{"formula": "ordered In₀.₇₅Ga₀.₂₅Te", "sg": "I422", "xc": "LDA", "mean atomic volume [Å³/atom]": 28.3}
{"formula": "ordered Hf₀.₇₅Zr₀.₂₅O₂", "sg": "P4̄2m", "xc": "GGA-PBEsol", "mean atomic volume [Å³/atom]": 10.9}
{"formula": "Li₂NiZrO₄", "sg": "C2/m", "case": "-2.4% uniaxial strain parallel to [010]", "xc": "rigid-ion Morse (force field)", "mean atomic volume [Å³/atom]": 10.0}
{"formula": "ordered Cd₀.₅Zn₀.₅O", "sg": "P4̄m2", "case": "-1.5% uniaxial strain parallel to [100]", "xc": "GGA-PBE", "mean atomic volume [Å³/atom]": 14.3}
{"formula": "ordered Ti₀.₅Zr₀.₅N", "sg": "P4/mmm", "xc": "GGA-PBE", "mean atomic volume [Å³/atom]": 11.0}
{"formula": "zinc-blende aluminum arsenide", "sg": "F4̄3m", "case": "external pressure of 2 GPa", "experiment": "AlAs (F-43m) at ambient pressure: volume 22.67 Å³/atom (diffraction)", "xc": "PET-MAD-S 1.6 (machine-learned potential)", "mean atomic volume [Å³/atom]": 22.3}
{"formula": "Ge2As2Te5", "sg": "P-3m1", "xc": "rev-vdW-DF2", "mean atomic volume [Å³/atom]": 28.4}
{"formula": "ordered Na₀.₅Li₀.₅TaO₃", "sg": "R3", "case": "-4.5% uniaxial strain parallel to [112̄0]", "xc": "GGA-PBE", "mean atomic volume [Å³/atom]": 11.4}
{"formula": "Li₂MnCoP₂", "sg": "P4̄m2", "xc": "GGA-PBE", "mean atomic volume [Å³/atom]": 13.5}
{"formula": "NaAs", "sg": "P212121", "xc": "GGA-PBEsol", "mean atomic volume [Å³/atom]": 23.9}
{"formula": "orthorhombic ZnSiN2", "sg": "Pna21", "xc": "PET-MAD-S 1.6+D3(BJ) (machine-learned potential)", "mean atomic volume [Å³/atom]": 10.2}
{"formula": "ordered In₀.₅Al₀.₅P₀.₅Sb₀.₅", "sg": "R3m", "case": "(0001) in-plane biaxial strain of +4.5%", "xc": "LDA", "mean atomic volume [Å³/atom]": 28.1}
{"formula": "InGaS₃", "sg": "R3c", "case": "(0001) in-plane biaxial strain of +1.6%", "xc": "PET-OMAD-S (machine-learned potential)", "mean atomic volume [Å³/atom]": 20.3}
{"formula": "PbBi₂Te₄", "sg": "I4̄m2", "xc": "GFN1-xTB (tight binding)", "mean atomic volume [Å³/atom]": 32.4}
{"formula": "TaNbCN", "sg": "P3m1", "case": "+1.5% uniaxial strain parallel to [0001]", "xc": "PET-MAD-S 1.6 (machine-learned potential)", "mean atomic volume [Å³/atom]": 13.7}
{"formula": "Pb3Si3C4Ge2", "sg": "P3m1", "case": "-3% uniaxial strain along [1-100]", "xc": "rev-vdW-DF2", "mean atomic volume [Å³/atom]": 17.5}